{"formula": "SnPbSi3Ge5", "sg": "Cm", "xc": "rSCAN", "DOS near E_F (about ±0.4 eV) [states/eV per atom]": 0.064}
{"formula": "AlCdHgPd", "sg": "#6", "xc": "MACE-MPA-0 (machine-learned potential)", "K_0 [GPa]": 53}
{"formula": "rutile MgF2", "sg": "P42/mnm", "xc": "PBE0@PBE", "calculated minimum direct energy gap [eV]": 9.905, "observed": "band gap 12.0 eV"}
{"formula": "O2PbZn", "sg": "#99", "xc": "r2SCAN+rVV10", "lattice parameter a [angstrom]": 3.954, "D_calc [g cm⁻³]": 7.855, "⟨d_NN⟩ [angstrom]": 2.090, "mean interlayer d-spacing [angstrom]": 4.118}
{"formula": "zinc-blende GaN", "sg": "#216", "xc": "MACE-MPA-0 (machine-learned potential)", "average volume per atom [Å³/atom]": 11.7, "observed": "GaN (P63mc): volume 11.52 Å³/atom (diffraction)"}
{"formula": "C11b Al2Fe", "xc": "B3LYP", "calculated largest energy gap near the Fermi level [eV]": 1.421, "calculated energy separation between the highest filled and lowest empty states [eV]": 1.421}
{"formula": "HfO4Sn", "sg": "#65", "xc": "DFT (PBEsol)", "static relative permittivity": 16.9}
{"formula": "ordered CdTe0.25Se0.75", "sg": "#215", "xc": "PBE+D3(BJ)", "K_0 [GPa]": 46}
{"formula": "SnGe", "case": "(100) film, about 11 Å thick, with Ta for the outermost Sn", "xc": "DFT (PBEsol)", "workfunction [eV]": 4.19}
{"formula": "SSe3SnTi", "sg": "#6", "xc": "PBE+D3(BJ)", "DOS near E_F (about ±0.4 eV) [states/eV per atom]": 0.305}
{"formula": "ordered Hg0.2Zn0.8Te", "sg": "#160", "case": "aluminum substituting for zinc (site 4 of 4), 25% Al", "xc": "DFT (PBE)", "lattice parameter a [angstrom]": 4.542, "c-axis length [angstrom]": 53.65, "average distance from the impurity site to the 4 nearest atoms [angstrom]": 2.723, "relative change in mean atomic volume [%]": 3.359}
{"formula": "SnPbSi4Ge6", "sg": "C2", "xc": "DFT (PBE)", "average bond length from Sn to its 4 closest atoms [angstrom]": 2.616, "average bond length from Pb to its 4 closest atoms [angstrom]": 2.670}
{"formula": "ClFe2P", "sg": "#99", "case": "ultrathin sheet, 2 layers", "xc": "rev-vdW-DF2", "remark": "doubtful", "workfunction [eV]": 3.77}
{"formula": "Fe3W", "sg": "#225", "xc": "DFT (PBEsol)", "average volume per atom [Å³/atom]": 12.0}
{"formula": "ordered Ta0.5Nb0.5N", "sg": "#187", "case": "(11-20)-oriented surface, 5.9 Å film", "xc": "DFT (PBEsol)", "DOS near E_F (about ±0.2 eV) [states/eV per atom]": 0.628}
{"formula": "ordered Cd0.8Zn0.2Te", "sg": "#160", "xc": "optB88-vdW", "remark": "doubtful: it includes the strain energy of another functional's geometry", "formation energy from the elements [eV per atom]": -0.42}
{"formula": "CoNiSi2", "sg": "#26", "case": "tin substituting for silicon (next to 4 Co, 2 Ni and 2 Si), 1 in 16", "xc": "r2SCAN meta-GGA", "lattice parameter a [angstrom]": 3.165, "unit cell dimension b [angstrom]": 5.802, "c-axis length [angstrom]": 5.212, "average distance from the impurity site to the 8 nearest atoms [angstrom]": 2.556, "relative change in mean atomic volume [%]": 2.400}
{"formula": "AsKSn", "sg": "#186", "xc": "r2SCAN meta-GGA", "average volume per atom [Å³/atom]": 31.7, "observed": "volume 31.13 Å³/atom (diffraction)"}
{"formula": "AlCu", "sg": "#187", "case": "(11-20)-oriented surface, 7.0 Å film", "xc": "EAM (force field)", "specific surface energy [J/m2]": 1.45}
{"formula": "C3MoW2", "sg": "#187", "case": "neutral tungsten-on-molybdenum antisite, 24-atom cell", "xc": "DFT (PBE)", "DOS near E_F (about ±0.4 eV) [states/eV per atom]": 0.175}
{"formula": "NiPdZn2", "sg": "#47", "case": "gold substituting for palladium, 1 in 8", "xc": "DFT (PBEsol)", "DOS near E_F (about ±0.4 eV) [states/eV per atom]": 0.329}
{"formula": "InGa2P2As", "sg": "Imm2", "case": "(100) surface, 8.1 Å film", "xc": "DFT (PBE)", "⟨d_NN⟩ [angstrom]": 2.416, "extent of the slab's atomic coordinates along the surface normal [angstrom]": 6.812, "closest atom–atom distance [angstrom]": 2.348}
{"formula": "ScGe2SbS5", "sg": "P3m1", "xc": "optB88-vdW", "remark": "doubtful: it includes the strain energy of another functional's geometry", "formation energy from the elements [eV per atom]": -0.92}
{"formula": "NbSiAs", "sg": "P4/nmm", "case": "(100) surface, 8.7 Å film", "xc": "DFT (PBE)", "workfunction [eV]": 4.35}
{"formula": "GeMgN2", "sg": "#156", "case": "(11-20)-oriented surface, 6.4 Å film", "xc": "PBE+D3", "electron affinity (EA) [eV]": 3.80}
{"formula": "rock-salt ClLi", "sg": "#225", "xc": "PET-MAD-S 1.6 (machine-learned potential)", "formation energy from the elements [eV per atom]": -2.08, "observed": "formation enthalpy -408 kJ/mol (298 K)"}
{"formula": "CGeSi2", "sg": "#156", "xc": "DFT (PBEsol)", "average volume per atom [Å³/atom]": 15.1}
{"formula": "fcc Al", "case": "substitutional cadmium dopant, 3.7% Cd", "xc": "r2SCAN meta-GGA", "lattice parameter a [angstrom]": 4.011, "average distance from the impurity site to the 12 nearest atoms [angstrom]": 2.871, "relative change in mean atomic volume [%]": 1.650}
{"formula": "Ge3Si2Sn", "sg": "#31", "case": "(100)-oriented surface, 4.0 Å film, hydrogen-capped", "xc": "HSE06 hybrid DFT", "electron affinity (EA) [eV]": 2.61}
{"formula": "YLuV2O8", "sg": "I-4", "xc": "DFT (PBE)", "maximum zone-centre vibrational frequency of the computational cell [1/cm]": 809.7, "formation energy referenced to the I41/a phases of LuVO4 and YVO4 [meV per atom]": 1.955, "directional harmonic mean hole mass ⟨1/m_h*⟩⁻¹ [m₀]": 2.163}
{"formula": "K4NbS12Ta3", "sg": "#160", "xc": "DFT (PBEsol)", "calculated energy gap [eV]": 0.21}
{"formula": "galena (PbS)", "sg": "#225", "case": "(001)-oriented surface, 18.0 Å film", "xc": "DFT-LDA", "ionisation energy [eV]": 4.78, "observed": "PbS (Fm-3m): ionisation energy 5 eV (photoemission threshold)"}